Simulation summary

We ran r²SCAN on the (101) face of K2(NO2)(NO3) (#2) and found that its ionization potential is 5.13 eV.

We ran r²SCAN+rVV10 on K6NaCu7Te7 (P63/m) and found that its magnetization M is 0.00 μB/atom.

When a Sc6O5F8(100) slab (#8) is calculated with r²SCAN+rVV10 (remark: may be polar), the surface energy γ is 0.55 J/m².

When Mg38TeSe31S6 (P-6) is calculated with r²SCAN, the modulus of rigidity is 38 GPa and the elastic modulus (E) is 96 GPa.

When bismuth platinate (#227) (elements: metals) is calculated with r²SCAN, the minimum swap energy ΔE_swap over pairs of unlike atoms is 2.27 eV.

We ran r²SCAN on a Cs4KTiWO3F9(110) slab (#6) and found that its surface energy γ is 0.36 J/m².

We ran r²SCAN on tantalum iridium silicide (TaIrSi) (#216) and found that its formation energy per atom is -0.84 eV atom⁻¹.

We ran r²SCAN+rVV10 on niobium molybdenum oxide (NbMo3O11) (#8) and found that its formation energy per atom is -2.28 eV atom⁻¹.

We ran r²SCAN+rVV10 on the (111) surface of Sr (Fm-3m) and found that its work function is 2.82 eV. Experimentally, Sr (fcc, Fm-3m) has a work function of 2.59 eV.

We ran HSE06 on KCuZrS3 (Cmcm) and found that its theoretical energy band gap is 1.49 eV. Experimentally, it has a band gap of 1.4 eV (powder, diffuse reflectance).

We ran r²SCAN on cobalt platinum germanide (CoPtGe2) (#11) (slab: large) and found that its H adsorption energy (r2SCAN) is -0.31 eV, its S adsorption energy (r2SCAN) is -1.04 eV and its r²SCAN adsorption energy difference ΔE_H* − ΔE_S* is 0.73 eV.

We ran r²SCAN+rVV10 on the copper interstitial in mercury cadmium telluride (Hg4CdTe5) (#156) and found that its binding energy for single-Cu insertion is -1.35 eV, its volume occupied by a single inserted Cu atom is 13.3 Å³ and its change in total magnetic moment of the cell on adding one Cu atom is 0.00 μB.

We ran HSE06 on SrGa2(SeO3)4 (#2) and found that its theoretical min. direct gap is 5.72 eV.

When iron chromium oxide (Fe2Cr3O12) (#148) is calculated with r²SCAN+U, the theoretical energy band gap is 2.23 eV.

When ZrMnFe intermetallic (#74) is calculated with r²SCAN, the bulk modulus is 79 GPa.

When the (100) face of actinium nickel arsenide (AcNi2As2) (#129) (nonmagnetic calculation) is calculated with r²SCAN, the surface energy γ is 0.97 J/m².